{"formula": "iron antimonate", "sg": "No. 65", "xc": "PET-OMat-S (machine-learned potential)", "cell volume per atom [Å3/atom]": 11.5}
{"formula": "NiPS", "sg": "No. 29", "experiment": "NiPS (P213): volume 14.16 Å³/atom (diffraction)", "xc": "MACE-MPA-0 (machine-learned potential)", "cell volume per atom [Å3/atom]": 14.4}